First-principles data

When LiBa2Fe2N3 (C2/c, no. 15) is calculated with MACE-MPA-0 (machine-learned potential), the enthalpy of formation is -0.49 eV/atom. When Al3Cu2Co2 (C2/m) is calculated with LDA (remark: doubtful: it includes the strain energy of another functional's geometry), the enthalpy of formation is -0.22 eV/atom. We ran PBEsol on Cu2Au3Sb (Cmmm, no. 65) and found that its enthalpy of formation is 0.05 eV/atom. When PtAg3 (I4/mmm, no. 139) is calculated with BLYP, the enthalpy of formation is -0.01 eV/atom. When HfSnPt2Se8 (C2/m) is calculated with r2SCAN+rVV10, the enthalpy of formation is -0.69 eV/atom. When Sr3Sn2O7 (Cmcm, no. 63) is calculated with r2SCAN, the enthalpy of formation is -2.61 eV/atom. We ran r2SCAN on LiFeC2O6 (R-3, no. 148) (remark: not the ground state) and found that its enthalpy of formation is -1.69 eV/atom. We ran LDA on La2CoIn8 (P4/mmm, no. 123) (remark: doubtful: it includes the strain energy of another functional's geometry) and found that its enthalpy of formation is -0.40 eV/atom. We ran SevenNet-l3i5 (machine-learned potential) on VPtGe (P21/m, no. 11) (remark: doubtful: it relaxed to a cell whose proportions differ from the given one's by over 8%) and found that its enthalpy of formation is -0.50 eV/atom. When Na2PbI4 (Imma, no. 74) (Imma order with 62% unlike pairs) is calculated with LDA (remark: doubtful: it includes the strain energy of another functional's geometry), the enthalpy of formation is -1.22 eV/atom. We ran PBEsol on BaScAgTe3 (Cmcm, no. 63) and found that its enthalpy of formation is -1.15 eV/atom. We ran RPA@r2SCAN on CdTa2Mo (P4/mmm, no. 123) and found that its enthalpy of formation is 0.10 eV/atom. When antiperovskite Sr3SnO (Pm-3m) is calculated with optB88-vdW, the enthalpy of formation is -1.82 eV/atom. We ran SOGGA on FePt3Mg2 (P4/mmm, no. 123) and found that its enthalpy of formation is -0.48 eV/atom. When PdCu (R-3m, no. 166) is calculated with SCAN, the enthalpy of formation is -0.09 eV/atom. When PdCu (Pm-3m) is measured, the formation enthalpy is -25.3 kJ/mol, or -0.131 eV/atom. We ran WC on Zr3CoPd2Ge3 (Amm2, no. 38) (remark: doubtful: it includes the strain energy of another functional's geometry) and found that its enthalpy of formation is -0.86 eV/atom.